DFT results

DFT-HSE06 run on ordered ZnS0.4Se0.6 (space group I-4m2) finished: calculated Eg (direct) = 2.580 eV; vs experiment: ZnS0.4Se0.6 (alloy, F-43m): band gap 2.83 eV (film, optical transmittance)
MACE-MPA-0 (machine-learned potential) run on CaPbZrTiO6 (space group Pmm2) (remark: doubtful: it relaxed to a cell whose proportions differ from the given one's by over 8%) finished: frequency of the lowest Γ-point optical mode (negative values denote imaginary frequencies) = 55.38 cm-1
vdW-DF-C09 run on disodium oxide (space group Pn-3m) (remark: without LO-TO splitting) finished: highest Γ-point phonon frequency = 436 cm-1
DFT (LDA) run on Ga3AlPSb3 (space group P3m1) (remark: doubtful: it includes the strain energy of another functional's geometry) finished: heat of formation = -0.12 eV per atom
DFT (LDA) run on ScVZn2 (space group P4/mmm), spins alternating (100) planes finished: magnetic moment = 0.00 μ_B/atom
DFT-PBEsol run on bcc iron finished: magnetic moment = 2.19 μ_B/atom; vs experiment: saturation moment per atom 2.221 μB
HSE06@PBE run on GeSe2 (space group Fdd2) finished: calculated Eg (direct) = 2.257 eV; vs experiment: GeSe2 (P21/c): band gap 2.5 eV (crystalline)
DFT-PBE run on AuAlSb4O12 (space group P2/m), (010) in-plane biaxial strain of +0.8% finished: volume per atom = 12.6 Å^3/atom